Relaxed structures from a DFT study of Co on Ta's site in LiTaO3 (R3c)

They can include metastable forms and reference structures, such as a clean host or a free molecule. Learned potentials proposed many of the starting structures, and made any amorphous part.

A periodic cell (CoLi16O48Ta15, charge -1, net moment 5 μB), relaxed in HSE06 with forces of up to 0.27 eV/Å left:
80
Lattice="5.1374 -8.8982 0 -5.1374 -8.8982 0 -5.1374 -2.9661 -9.201" pbc="T T T"
Li -5.147 -11.843 -9.19
Li -7.675 -7.414 -9.193
Li -2.577 -7.435 -9.191
Li 0.004 -11.871 -8.94
Ta -5.138 -14.83 -8.482
Ta -7.749 -10.386 -8.459
Ta -2.543 -10.417 -8.458
Ta -5.122 -5.893 -8.457
O -4.187 -19.507 -7.51
O -4.138 -16.139 -7.514
O -6.771 -15.037 -7.518
O -1.638 -15.047 -7.521
O -4.497 -13.306 -7.522
O -6.695 -11.688 -7.519
O -1.554 -11.669 -7.51
O -4.207 -10.597 -7.518
O -7.068 -8.848 -7.522
O -1.936 -8.849 -7.525
O -4.128 -7.244 -7.517
O -4.525 -4.41 -7.51
Li -2.469 -13.306 -6.855
Li -0.009 -9.004 -6.857
Li -5.134 -8.898 -6.903
Li -2.654 -4.387 -6.863
Ta -2.566 -16.315 -6.196
Ta -5.138 -11.87 -6.196
Ta -2.565 -7.421 -6.194
Co 0.001 -11.869 -6.048
O -3.567 -17.62 -5.222
O -3.179 -14.781 -5.226
O -6.148 -13.163 -5.222
O -0.991 -13.14 -5.223
O -3.503 -12.077 -5.22
O -0.604 -10.364 -5.223
O -5.763 -10.337 -5.225
O -3.571 -8.725 -5.221
O -6.069 -7.628 -5.218
O -0.934 -7.646 -5.221
O -3.194 -5.892 -5.225
O -3.533 -3.188 -5.223
Li -2.546 -10.402 -4.627
Li 2.548 -10.391 -4.633
Li -5.126 -5.904 -4.633
Li 0.002 -5.937 -4.537
Ta -2.562 -13.34 -3.891
Ta -5.139 -8.899 -3.885
Ta 0.003 -8.912 -3.892
Ta -2.578 -4.447 -3.893
O -1.633 -18.004 -2.917
O -1.555 -14.65 -2.923
O -4.196 -13.564 -2.937
O 0.934 -13.562 -2.92
O -1.934 -11.817 -2.921
O -4.136 -10.207 -2.915
O 1.008 -10.208 -2.917
O -1.635 -9.119 -2.925
O -4.498 -7.375 -2.921
O 0.629 -7.378 -2.942
O -1.564 -5.751 -2.938
O -1.941 -2.918 -2.93
Li 0.004 -11.864 -2.291
Li -2.543 -7.406 -2.268
Li 2.548 -7.4 -2.27
Li -0.001 -2.989 -2.258
Ta 0 -14.843 -1.584
Ta -2.572 -10.378 -1.584
Ta 2.578 -10.383 -1.584
Ta 0.001 -5.936 -1.57
O -1.003 -16.132 -0.613
O -0.621 -13.303 -0.624
O -3.572 -11.69 -0.62
O 1.568 -11.687 -0.62
O -0.935 -10.597 -0.618
O -3.191 -8.859 -0.615
O 1.942 -8.856 -0.624
O -1.004 -7.242 -0.638
O -3.501 -6.145 -0.62
O 1.636 -6.149 -0.636
O -0.627 -4.407 -0.639
O -0.935 -1.7 -0.613

A periodic cell (CoLi16O48Ta15, charge +1, net moment 5 μB), relaxed in HSE06 with forces of up to 0.17 eV/Å left:
80
Lattice="5.1374 -8.8982 0 -5.1374 -8.8982 0 -5.1374 -2.9661 -9.201" pbc="T T T"
Li -2.571 -16.31 -9.183
Li -5.125 -11.869 -9.171
Li -2.551 -7.406 -9.171
Li -5.078 -2.953 -9.103
Ta -5.141 -14.823 -8.495
Ta -7.732 -10.369 -8.47
Ta -5.12 -5.887 -8.46
Ta -2.51 -10.424 -8.436
O -4.215 -19.42 -7.573
O -4.096 -16.101 -7.525
O -6.76 -15.064 -7.518
O -1.607 -14.994 -7.479
O -4.529 -13.29 -7.522
O -6.716 -11.67 -7.5
O -4.156 -10.624 -7.488
O -1.903 -8.876 -7.494
O -7.061 -8.82 -7.527
O -4.109 -7.228 -7.514
O -4.491 -4.36 -7.548
O -1.468 -11.698 -7.425
Li -5.063 -17.732 -7.011
Li -7.719 -13.358 -6.931
Li -2.634 -13.329 -6.921
Li -5.125 -8.902 -6.889
Co 0.048 -11.865 -6.328
Ta -2.535 -16.321 -6.198
Ta -5.158 -11.854 -6.186
Ta -2.58 -7.44 -6.198
O -3.766 -3.129 -5.343
O -3.594 -17.605 -5.235
O -3.148 -14.757 -5.219
O -0.929 -13.268 -5.153
O -6.23 -13.14 -5.229
O -3.534 -12.126 -5.2
O -0.694 -10.481 -5.196
O -5.77 -10.323 -5.225
O -3.576 -8.726 -5.221
O -0.923 -7.687 -5.224
O -6.06 -7.634 -5.213
O -3.174 -5.881 -5.229
Li -5.137 -14.813 -4.63
Li -2.641 -10.43 -4.559
Li 2.553 -10.334 -4.559
Li -5.079 -5.992 -4.561
Ta -5.143 -8.902 -3.877
Ta -2.643 -13.375 -3.824
Ta 0.036 -8.816 -3.841
Ta -2.553 -4.542 -3.842
O 0.893 -13.567 -2.962
O -1.918 -11.823 -2.967
O -1.996 -2.921 -2.983
O -1.64 -18.019 -2.924
O -1.615 -14.654 -2.853
O -4.259 -13.56 -2.888
O -4.113 -10.208 -2.933
O 1.003 -10.199 -2.947
O -1.61 -9.12 -2.933
O -4.523 -7.358 -2.933
O 0.657 -7.346 -2.884
O -1.577 -5.773 -2.885
Li 0.004 -11.866 -2.304
Li -0.028 -2.94 -2.27
Li -2.59 -7.446 -2.229
Li 2.613 -7.43 -2.222
Ta -0.005 -14.833 -1.579
Ta -2.553 -10.377 -1.591
Ta 2.569 -10.396 -1.589
Ta 0.029 -5.927 -1.479
O -0.926 -1.729 -0.651
O -0.991 -16.149 -0.598
O -0.618 -13.304 -0.614
O -3.561 -11.673 -0.615
O 1.569 -11.691 -0.627
O -0.921 -10.6 -0.63
O 1.983 -8.869 -0.586
O -3.161 -8.839 -0.646
O -0.978 -7.247 -0.602
O -3.489 -6.138 -0.646
O -0.631 -4.403 -0.582
O 1.652 -6.152 -0.548

A periodic cell (CoLi16O48Ta15, charge +3, net moment 3 μB), relaxed in HSE06 with forces of up to 0.10 eV/Å left:
80
Lattice="5.1374 -8.8982 0 -5.1374 -8.8982 0 -5.1374 -2.9661 -9.201" pbc="T T T"
Li -5.087 -11.942 -9.151
Li -2.596 -16.297 -9.144
Li -2.56 -7.348 -9.137
Ta -5.144 -14.839 -8.491
Ta -7.68 -10.391 -8.488
Ta -2.591 -10.368 -8.493
Ta -5.134 -5.851 -8.478
O -4.531 -4.219 -7.651
O -4.3 -19.416 -7.55
O -4.083 -16.065 -7.486
O -6.766 -15.081 -7.512
O -1.594 -14.981 -7.473
O -4.581 -13.28 -7.512
O -1.586 -11.778 -7.545
O -4.2 -10.632 -7.497
O -1.93 -8.907 -7.459
O -7.087 -8.849 -7.498
O -4.112 -7.158 -7.491
O -6.802 -11.682 -7.405
Li -7.711 -13.413 -7.047
Li -2.7 -13.385 -6.96
Li -5.088 -17.665 -6.907
Li -5.127 -8.892 -6.844
Co -0.082 -11.682 -6.665
Ta -2.496 -16.308 -6.187
Ta -5.16 -11.86 -6.161
Ta -2.592 -7.43 -6.186
O -0.729 -10.392 -5.446
O -3.574 -17.557 -5.205
O -3.056 -14.696 -5.208
O -6.206 -13.155 -5.169
O -0.19 -12.884 -5.197
O 0.947 -12.296 -5.177
O -3.496 -12.145 -5.198
O -5.76 -10.329 -5.205
O -3.573 -8.722 -5.204
O -0.911 -7.658 -5.23
O -6.031 -7.631 -5.202
O -3.161 -5.867 -5.186
Li -5.106 -14.85 -4.882
Li -2.604 -10.423 -4.598
Li -2.481 -19.077 -4.446
Li -5.037 -6.102 -4.414
Ta -5.119 -8.92 -3.86
Ta 0.045 -8.774 -3.84
Ta -2.76 -13.364 -3.746
Ta -2.475 -4.626 -3.748
O -1.916 -11.828 -2.984
O 0.999 -10.221 -3.01
O -1.604 -9.132 -2.96
O -2.016 -2.942 -2.997
O -1.642 -18.031 -2.932
O -1.556 -14.599 -2.934
O 0.963 -13.612 -2.884
O -4.116 -10.219 -2.903
O -4.522 -7.38 -2.892
O 0.677 -7.34 -2.853
O -4.314 -13.524 -2.816
O -1.565 -5.88 -2.785
Li -2.492 -16.333 -2.313
Li 0.008 -11.885 -2.303
Li -2.633 -7.534 -2.279
Li -0.072 -2.879 -2.239
Ta -2.529 -10.393 -1.6
Ta 2.522 -10.397 -1.601
Ta -0.005 -14.829 -1.539
Ta -0.009 -5.943 -1.429
O -3.134 -8.83 -0.658
O -0.95 -1.757 -0.702
O -1.033 -16.156 -0.626
O -0.645 -13.311 -0.592
O -3.561 -11.661 -0.605
O 1.547 -11.7 -0.628
O -0.912 -10.605 -0.628
O 1.935 -8.868 -0.616
O -3.514 -6.156 -0.561
O -0.955 -7.287 -0.495
O 1.655 -6.105 -0.544
O -0.645 -4.421 -0.535
Li -5.119 -8.948 -0.236

A periodic cell (CoLi16O48Ta15, charge +6), relaxed in HSE06 with forces of up to 0.23 eV/Å left:
80
Lattice="5.1374 -8.8982 0 -5.1374 -8.8982 0 -5.1374 -2.9661 -9.201" pbc="T T T"
Li -2.744 -16.31 -9.096
Li -2.537 -7.39 -8.977
Ta -7.395 -10.283 -8.757
Ta -5.189 -14.856 -8.491
Ta -2.459 -10.315 -8.527
Ta -5.31 -6.154 -8.501
O -3.877 -4.788 -8.45
O -6.628 -11.553 -7.608
O -1.357 -11.777 -7.458
O -4.128 -10.59 -7.455
O -7.117 -8.81 -7.514
O -4.16 -16.049 -7.372
O -6.789 -15.123 -7.422
O -1.665 -14.973 -7.404
Li -7.518 -13.303 -7.371
O -1.931 -8.901 -7.424
O -4.176 -7.265 -7.42
O -4.757 -13.404 -7.189
Li -2.718 -13.406 -6.878
Li -0.106 -8.666 -6.755
Li -5.128 -8.829 -6.745
O -3.942 -2.913 -6.486
Ta -5.088 -11.656 -6.281
Ta -2.519 -16.347 -6.149
Ta -2.634 -7.395 -6.093
Co -0.504 -11.761 -5.992
Li -4.973 -14.984 -5.732
O -2.04 -3.753 -5.462
O -3.103 -2.796 -5.391
O -3.595 -17.646 -5.206
O -3.133 -14.763 -5.152
O -3.576 -12.096 -5.161
O -0.737 -10.358 -5.201
O -0.921 -7.665 -5.184
O -0.914 -13.103 -5.12
O -5.76 -10.295 -5.143
O -3.581 -8.739 -5.125
O -6.072 -7.635 -5.145
O -3.214 -5.933 -5.026
Li -2.684 -10.37 -4.566
Li -0.006 -14.877 -4.515
Li -2.439 -19.041 -4.4
Ta -2.635 -13.343 -3.847
Ta -5.122 -8.872 -3.809
Ta 0.12 -8.777 -3.843
Ta -2.608 -4.613 -3.631
O -1.585 -14.588 -2.852
O 0.996 -10.18 -2.884
O -1.577 -9.042 -2.905
O -4.546 -7.304 -2.866
O 0.795 -7.345 -2.851
O -1.993 -2.979 -2.892
O -1.626 -18.05 -2.838
O 0.87 -13.503 -2.82
O -4.23 -13.401 -2.801
O -1.979 -11.771 -2.849
O -4.115 -10.143 -2.791
O -1.532 -5.831 -2.785
Li -2.639 -7.457 -2.505
Li -2.425 -16.345 -2.379
Li -5.228 -11.7 -2.364
Li -0.026 -11.826 -2.326
Ta -2.426 -10.243 -1.683
Ta 0.199 -5.878 -1.66
Ta -0.032 -14.815 -1.518
Ta 2.539 -10.408 -1.531
O -3.127 -8.7 -0.661
O -0.942 -16.211 -0.556
O -0.785 -7.263 -0.631
O -0.957 -1.849 -0.623
O -0.696 -13.321 -0.51
O 1.51 -11.685 -0.521
O -0.935 -10.542 -0.518
O 2.01 -8.911 -0.455
O -3.541 -6.096 -0.509
O 1.734 -6.121 -0.541
O -0.653 -4.528 -0.543
O -3.517 -11.549 -0.391
Li -5.049 -9.101 -0.329
Li 0.112 -8.937 -0.043

A periodic cell (CoLi16O48Ta15, charge +6, net moment 2 μB), relaxed in DD-RSH-CAM with forces of up to 0.21 eV/Å left:
80
Lattice="5.1374 -8.8982 0 -5.1374 -8.8982 0 -5.1374 -2.9661 -9.201" pbc="T T T"
Li -2.737 -16.353 -9.138
Li -2.544 -7.31 -9
Ta -7.545 -10.325 -8.577
Ta -2.57 -10.221 -8.616
Ta -5.153 -14.848 -8.474
Ta -5.312 -6.13 -8.488
O -3.929 -4.721 -8.36
Li -7.455 -13.305 -7.477
O -1.812 -11.862 -7.48
O -6.599 -11.58 -7.535
O -4.159 -10.493 -7.497
O -7.12 -8.781 -7.495
O -4.164 -19.593 -7.374
O -6.744 -15.108 -7.389
O -1.94 -8.923 -7.422
O -4.147 -7.235 -7.422
O -4.127 -16.028 -7.347
O -1.616 -14.966 -7.341
O -4.669 -13.362 -7.284
Li -5.184 -17.609 -6.93
Li -2.786 -13.492 -6.86
Li -5.13 -8.807 -6.77
Co -0.301 -11.69 -6.253
Ta -4.973 -11.648 -6.31
Ta -2.516 -16.351 -6.113
Ta -2.621 -7.405 -6.1
Li -4.997 -15.007 -5.66
O -2.58 -3.474 -5.357
O -6.533 -12.876 -5.264
O -3.493 -12.116 -5.192
O -0.901 -7.725 -5.22
O -3.559 -17.629 -5.143
O -3.099 -14.749 -5.143
O -0.827 -13.186 -5.055
O -5.712 -10.349 -5.138
O -3.573 -8.732 -5.12
O -6.058 -7.675 -5.134
O -0.795 -10.299 -5.008
O -3.164 -5.935 -5.019
Li -2.682 -10.406 -4.555
Li -0.026 -14.925 -4.488
Li -2.422 -19.135 -4.402
Ta -2.667 -13.37 -3.779
Ta -5.108 -8.898 -3.82
Ta 0.098 -8.775 -3.828
Ta -2.679 -4.637 -3.574
O -1.613 -18.108 -2.86
O -1.971 -11.783 -2.863
O 0.974 -10.2 -2.907
O -2.055 -3.005 -2.855
O -1.63 -14.612 -2.781
O 0.801 -13.542 -2.799
O -4.263 -13.445 -2.811
O -4.105 -10.16 -2.776
O -1.561 -8.988 -2.801
O -4.59 -7.347 -2.826
O 0.746 -7.326 -2.819
O -1.595 -5.852 -2.733
Li -2.481 -16.387 -2.45
Li -5.262 -11.751 -2.402
Li -0.03 -11.84 -2.252
Li -2.677 -7.446 -2.279
Ta -2.418 -10.234 -1.681
Ta 0.065 -5.928 -1.624
Ta -0.069 -14.849 -1.476
Ta 2.513 -10.379 -1.524
O 1.93 -8.83 -0.592
O -3.102 -8.734 -0.642
O 1.688 -6.029 -0.566
O -0.645 -4.451 -0.559
O -1.012 -1.789 -0.559
O -0.95 -16.245 -0.492
O -0.668 -13.347 -0.463
O 1.505 -11.68 -0.528
O -0.952 -10.588 -0.511
Li -5.013 -9.106 -0.543
O -0.895 -7.189 -0.532
O -3.546 -6.131 -0.537
O -3.545 -11.445 -0.311
Li 0.018 -8.9 -0.098

A periodic cell (CoLi16O48Ta15, charge +4, net moment 2 μB), relaxed in DD-RSH-CAM with forces of up to 0.17 eV/Å left:
80
Lattice="5.1374 -8.8982 0 -5.1374 -8.8982 0 -5.1374 -2.9661 -9.201" pbc="T T T"
Li -2.661 -16.362 -9.166
Li -7.696 -16.238 -9.153
Li -5.108 -11.943 -9.163
Ta -2.671 -10.281 -8.606
Ta -5.194 -6.078 -8.583
Ta -5.147 -14.851 -8.528
Ta -7.675 -10.363 -8.514
O -4.248 -19.273 -7.612
O -4.628 -13.326 -7.457
O -6.782 -11.639 -7.454
O -4.211 -10.648 -7.512
O -1.952 -8.959 -7.467
O -7.094 -8.81 -7.529
O -4.103 -7.245 -7.512
O -4.354 -4.434 -7.452
O -4.092 -16.033 -7.433
O -6.704 -15.153 -7.44
O -1.543 -14.987 -7.42
O -1.65 -11.823 -7.388
Li -5.139 -17.607 -6.988
Li -7.529 -13.469 -6.931
Li -2.743 -13.474 -6.948
Li -5.154 -8.913 -6.864
Co 0.172 -11.63 -6.689
Ta -2.509 -16.331 -6.163
Ta -5.156 -11.829 -6.192
Ta -2.612 -7.487 -6.173
Li -5.156 -14.87 -5.584
O -3.566 -17.551 -5.151
O -3.081 -14.697 -5.235
O -6.278 -13.121 -5.248
O -3.529 -12.132 -5.186
O -5.79 -10.338 -5.198
O -3.589 -8.768 -5.185
O -0.93 -7.804 -5.241
O -6.044 -7.649 -5.18
O -3.163 -5.926 -5.199
O 1.321 -11.961 -5.081
O -0.507 -10.653 -5.075
O -0.005 -11.871 -4.564
Li -2.611 -10.452 -4.49
Li 2.547 -10.321 -4.486
Li -5.003 -6.153 -4.398
Ta -5.151 -8.952 -3.893
Ta 0.048 -8.796 -3.803
Ta -2.514 -4.555 -3.823
Ta -2.828 -13.382 -3.747
O -1.578 -14.57 -2.956
O 0.93 -13.645 -2.953
O -1.603 -18.082 -2.856
O -2.041 -11.836 -2.934
O 1.037 -10.148 -2.873
O -1.59 -9.151 -2.906
O -4.59 -7.412 -2.875
O -1.994 -2.981 -2.892
O -4.346 -13.504 -2.778
O -4.138 -10.177 -2.846
O 0.687 -7.353 -2.807
O -1.609 -5.836 -2.828
Li -2.441 -16.351 -2.387
Li -0.037 -11.889 -2.439
Li -5.213 -11.751 -2.322
Li -2.682 -7.521 -2.33
Ta -0.004 -14.811 -1.578
Ta -2.547 -10.395 -1.569
Ta 2.536 -10.424 -1.562
Ta -0.085 -6.003 -1.57
Li -5.137 -8.887 -0.881
O -1.076 -16.135 -0.656
O -0.643 -13.316 -0.591
O -3.585 -11.654 -0.556
O 1.565 -11.719 -0.572
O -0.937 -10.622 -0.59
O -3.181 -8.847 -0.618
O -0.989 -7.286 -0.558
O -3.519 -6.155 -0.644
O 1.583 -6.096 -0.552
O -0.926 -1.73 -0.59
O 1.974 -8.904 -0.539
O -0.702 -4.465 -0.546

A periodic cell (CoLi16O48Ta15, charge +3, net moment 5 μB), relaxed in DD-RSH-CAM with forces of up to 0.15 eV/Å left:
80
Lattice="5.1374 -8.8982 0 -5.1374 -8.8982 0 -5.1374 -2.9661 -9.201" pbc="T T T"
Li -2.555 -7.408 -9.15
Li -5.152 -11.894 -9.135
Ta -5.178 -6.04 -8.602
Ta -5.139 -14.82 -8.518
Ta -2.605 -10.404 -8.486
Ta -7.725 -10.357 -8.429
O -4.386 -4.328 -7.613
O -1.715 -11.784 -7.493
O -4.238 -10.634 -7.498
O -1.954 -8.928 -7.477
O -7.071 -8.792 -7.501
O -4.091 -7.195 -7.512
O -4.188 -19.288 -7.448
O -4.062 -16.004 -7.439
O -6.697 -15.115 -7.436
O -1.508 -14.942 -7.423
O -4.6 -13.312 -7.448
O -6.764 -11.655 -7.427
Li -5.082 -17.596 -6.986
Li -2.683 -13.401 -7.023
Li -7.585 -13.424 -6.943
Li -5.139 -8.912 -6.893
Co -0.163 -11.562 -6.651
Ta -2.479 -16.286 -6.163
Ta -5.17 -11.818 -6.165
Ta -2.605 -7.471 -6.185
Li -5.137 -14.838 -5.556
O -3.051 -14.667 -5.216
O -6.252 -13.139 -5.218
O 0.026 -12.908 -5.208
O -5.783 -10.32 -5.18
O -0.726 -10.341 -5.223
O -3.581 -8.754 -5.193
O -0.908 -7.727 -5.249
O -6.02 -7.617 -5.174
O -3.132 -5.947 -5.154
O -3.543 -17.495 -5.15
O 1.166 -12.325 -5.098
O -3.556 -12.118 -5.139
Li -2.642 -10.456 -4.527
Li -2.521 -19.059 -4.444
Li -5.014 -6.039 -4.417
Ta -5.123 -8.902 -3.876
Ta 0.025 -8.77 -3.827
Ta -2.465 -4.621 -3.764
Ta -2.812 -13.362 -3.728
O -1.961 -11.813 -2.971
O 1.017 -10.203 -2.999
O -2.01 -2.966 -2.958
O -1.614 -18.057 -2.891
O -1.569 -14.558 -2.915
O 0.981 -13.645 -2.862
O -4.115 -10.167 -2.861
O -1.578 -9.104 -2.86
O -4.561 -7.394 -2.856
O 0.687 -7.357 -2.806
O -1.576 -5.872 -2.773
O -4.317 -13.497 -2.746
Li -0.008 -11.902 -2.441
Li -2.48 -16.344 -2.28
Li -5.222 -11.748 -2.348
Li -2.639 -7.466 -2.195
Ta -2.542 -10.372 -1.57
Ta 2.511 -10.407 -1.602
Ta -0.02 -14.814 -1.55
Ta -0.008 -6.032 -1.481
Li -5.172 -8.921 -0.691
O -0.949 -1.769 -0.678
O -1.065 -16.148 -0.636
O -3.568 -11.661 -0.586
O 1.552 -11.703 -0.606
O -0.934 -10.602 -0.582
O -3.18 -8.858 -0.58
O 1.926 -8.891 -0.623
O -3.531 -6.175 -0.582
O -0.635 -13.323 -0.549
O -0.995 -7.271 -0.516
O 1.612 -6.139 -0.535
O -0.686 -4.468 -0.531
Li 2.481 -13.405 -0.014

A periodic cell (CoLi16O48Ta15, charge +1, net moment 3 μB), relaxed in DD-RSH-CAM with forces of up to 0.11 eV/Å left:
80
Lattice="5.1374 -8.8982 0 -5.1374 -8.8982 0 -5.1374 -2.9661 -9.201" pbc="T T T"
Li -2.568 -16.307 -9.176
Li -5.139 -11.873 -9.177
Li -2.553 -7.419 -9.177
Li 0.002 -11.866 -9.114
Ta -5.137 -14.831 -8.497
Ta -7.766 -10.389 -8.451
Ta -2.535 -10.434 -8.451
Ta -5.111 -5.878 -8.451
O -4.236 -19.509 -7.514
O -4.095 -16.089 -7.518
O -6.75 -15.099 -7.524
O -1.599 -15.021 -7.485
O -4.563 -13.293 -7.525
O -6.738 -11.67 -7.48
O -1.534 -11.708 -7.511
O -4.19 -10.633 -7.505
O -1.933 -8.893 -7.49
O -7.11 -8.845 -7.507
O -4.106 -7.211 -7.501
O -4.501 -4.371 -7.515
Li -5.079 -17.747 -6.981
Li -7.692 -13.427 -6.981
Li -2.638 -13.325 -6.972
Li -5.136 -8.903 -6.893
Co 0.002 -11.865 -6.392
Ta -2.534 -16.311 -6.195
Ta -5.158 -11.845 -6.193
Ta -2.576 -7.451 -6.196
O -3.596 -17.567 -5.216
O -3.112 -14.736 -5.226
O -6.216 -13.129 -5.218
O -0.865 -13.137 -5.219
O -3.536 -12.127 -5.212
O -0.667 -10.476 -5.22
O -5.75 -10.325 -5.22
O -3.583 -8.718 -5.213
O -0.928 -7.721 -5.222
O -6.066 -7.642 -5.212
O -3.133 -5.891 -5.222
O -3.599 -3.08 -5.222
Li -2.562 -19.207 -4.568
Li -5.132 -14.832 -4.627
Li -2.631 -10.421 -4.572
Li -5.067 -5.968 -4.58
Ta -5.137 -8.898 -3.876
Ta -2.658 -13.354 -3.834
Ta 0.042 -8.817 -3.833
Ta -2.52 -4.528 -3.835
O 0.928 -13.566 -2.968
O -1.935 -11.812 -2.969
O 1.013 -10.208 -2.963
O -1.63 -18.035 -2.925
O -1.572 -14.615 -2.91
O -4.229 -13.562 -2.88
O -4.113 -10.188 -2.92
O -1.596 -9.126 -2.917
O -4.526 -7.361 -2.926
O 0.646 -7.348 -2.883
O -1.551 -5.779 -2.877
O -1.968 -2.944 -2.924
Li 0.001 -11.868 -2.281
Li -2.586 -7.452 -2.239
Li 2.606 -7.418 -2.242
Li -0.019 -2.937 -2.245
Ta -0.01 -14.832 -1.59
Ta -2.558 -10.378 -1.592
Ta 2.574 -10.398 -1.591
Ta 0.002 -5.933 -1.468
O -1.023 -16.114 -0.627
O -0.603 -13.299 -0.629
O -3.571 -11.66 -0.612
O 1.555 -11.673 -0.624
O -0.939 -10.615 -0.623
O 1.97 -8.866 -0.618
O -3.157 -8.847 -0.63
O -1.005 -7.23 -0.569
O -3.525 -6.162 -0.61
O 1.631 -6.154 -0.57
O -0.618 -4.407 -0.574
O -0.942 -1.731 -0.628

A periodic cell (CoLi16O48Ta15, net moment 2 μB), relaxed in DD-RSH-CAM with forces of up to 0.14 eV/Å left:
80
Lattice="5.1374 -8.8982 0 -5.1374 -8.8982 0 -5.1374 -2.9661 -9.201" pbc="T T T"
Li -2.574 -16.3 -9.196
Li -5.133 -11.853 -9.173
Li -2.572 -7.452 -9.198
Li 0.009 -11.871 -9.101
Ta -5.152 -14.824 -8.485
Ta -7.73 -10.379 -8.465
Ta -5.108 -5.902 -8.469
Ta -2.526 -10.432 -8.448
O -4.457 -4.407 -7.586
O -4.192 -19.456 -7.529
O -4.092 -16.087 -7.521
O -6.748 -15.077 -7.505
O -1.591 -15.015 -7.478
O -4.531 -13.292 -7.532
O -6.691 -11.655 -7.507
O -1.51 -11.691 -7.495
O -4.172 -10.628 -7.501
O -1.924 -8.878 -7.512
O -7.085 -8.833 -7.519
O -4.109 -7.238 -7.523
Li -5.074 -17.749 -6.987
Li -2.603 -13.307 -6.972
Li -5.127 -8.918 -6.904
Li -2.592 -4.427 -6.864
Co 0.127 -11.894 -6.335
Ta -2.546 -16.313 -6.195
Ta -5.138 -11.867 -6.185
Ta -2.584 -7.446 -6.197
O -3.597 -17.579 -5.224
O -3.119 -14.751 -5.215
O -0.907 -13.27 -5.161
O -6.152 -13.155 -5.225
O -3.506 -12.124 -5.216
O -5.751 -10.342 -5.215
O -3.587 -8.727 -5.222
O -6.071 -7.651 -5.212
O -0.935 -7.727 -5.233
O -3.147 -5.932 -5.204
O -3.547 -3.236 -5.226
O -0.697 -10.408 -5.14
Li -2.632 -10.423 -4.558
Li 2.497 -10.42 -4.64
Li -0.068 -5.901 -4.559
Li -5.071 -6.014 -4.54
Ta -5.157 -8.909 -3.882
Ta -2.609 -4.419 -3.919
Ta -2.633 -13.363 -3.828
Ta 0.023 -8.817 -3.831
O -1.921 -11.804 -2.975
O -1.627 -18.019 -2.907
O -1.601 -14.629 -2.857
O 0.92 -13.593 -2.926
O -4.224 -13.533 -2.88
O -4.107 -10.186 -2.927
O 1.003 -10.181 -2.938
O -1.601 -9.092 -2.884
O -4.543 -7.363 -2.935
O 0.644 -7.32 -2.913
O -1.544 -5.714 -2.923
O -1.974 -2.908 -2.933
Li 0.006 -11.868 -2.29
Li -2.574 -7.376 -2.288
Li -0.033 -2.942 -2.26
Li 2.577 -7.401 -2.201
Ta -0.006 -14.837 -1.577
Ta -2.567 -10.367 -1.583
Ta 2.574 -10.39 -1.588
Ta -0.033 -5.912 -1.529
O -1.014 -16.129 -0.612
O -0.604 -13.306 -0.607
O -3.573 -11.684 -0.648
O 1.546 -11.67 -0.629
O -0.943 -10.617 -0.619
O -3.168 -8.857 -0.613
O 1.968 -8.86 -0.614
O -1.02 -7.228 -0.614
O -3.512 -6.163 -0.624
O 1.605 -6.171 -0.592
O -0.641 -4.395 -0.592
O -0.946 -1.731 -0.627

A periodic cell (CoLi16O48Ta15, charge -1, net moment 1 μB), relaxed in DD-RSH-CAM with forces of up to 0.15 eV/Å left:
80
Lattice="5.1374 -8.8982 0 -5.1374 -8.8982 0 -5.1374 -2.9661 -9.201" pbc="T T T"
Li -7.681 -7.426 -9.167
Li 0.017 -11.851 -9.002
Ta -5.125 -14.826 -8.487
Ta -7.735 -10.371 -8.476
Ta -2.554 -10.43 -8.461
Ta -5.114 -5.908 -8.454
O -4.205 -19.447 -7.608
O -1.621 -11.74 -7.606
O -4.421 -4.46 -7.58
O -4.108 -16.121 -7.534
O -6.753 -15.105 -7.526
O -1.611 -15.057 -7.488
O -4.556 -13.307 -7.509
O -6.725 -11.675 -7.504
O -4.218 -10.614 -7.523
O -1.931 -8.902 -7.476
O -7.085 -8.838 -7.518
O -4.113 -7.254 -7.511
Li -5.066 -17.836 -6.967
Li -7.714 -13.407 -6.97
Li -5.16 -8.905 -6.922
Li -2.45 -13.325 -6.824
Co -0.026 -11.901 -6.32
Ta -2.577 -16.312 -6.182
Ta -5.155 -11.846 -6.199
Ta -2.568 -7.441 -6.193
O -3.612 -17.617 -5.231
O -3.228 -14.822 -5.204
O -1.093 -13.235 -5.176
O -6.228 -13.118 -5.23
O -3.572 -12.105 -5.195
O -5.754 -10.317 -5.228
O -3.595 -8.71 -5.214
O -0.946 -7.707 -5.203
O -6.093 -7.637 -5.199
O -3.148 -5.89 -5.231
O -0.778 -10.329 -5.143
O -3.47 -3.088 -5.129
Li 0.012 -14.745 -4.664
Li -2.569 -19.194 -4.56
Li -5.06 -14.77 -4.496
Li -2.673 -10.425 -4.533
Ta -2.481 -13.351 -3.935
Ta -5.137 -8.881 -3.887
Ta 0.018 -8.844 -3.827
Ta -2.521 -4.508 -3.83
O 0.934 -13.565 -2.963
O 1.011 -10.232 -2.968
O -1.631 -18.053 -2.932
O -1.569 -14.649 -2.866
O -4.227 -13.615 -2.934
O -1.959 -11.796 -2.926
O -4.107 -10.176 -2.934
O -1.59 -9.101 -2.852
O -4.522 -7.374 -2.916
O 0.667 -7.377 -2.885
O -1.546 -5.806 -2.918
O -1.933 -2.973 -2.862
Li -5.09 -11.914 -2.293
Li -0.005 -11.878 -2.289
Li -2.532 -7.432 -2.18
Li 2.587 -7.408 -2.225
Ta -0.008 -14.845 -1.589
Ta -2.573 -10.386 -1.579
Ta 2.593 -10.393 -1.579
Ta 0.049 -5.888 -1.549
O 1.942 -8.845 -0.669
O -3.493 -6.143 -0.656
O -1.013 -16.113 -0.616
O -0.591 -13.297 -0.632
O -3.586 -11.697 -0.647
O 1.552 -11.666 -0.615
O -0.951 -10.618 -0.601
O -3.17 -8.851 -0.633
O -0.997 -7.209 -0.628
O 1.651 -6.135 -0.598
O -0.625 -4.402 -0.613
O -0.954 -1.713 -0.6
Li -2.544 -13.36 -0.006
Li -0.03 -8.861 -0.018
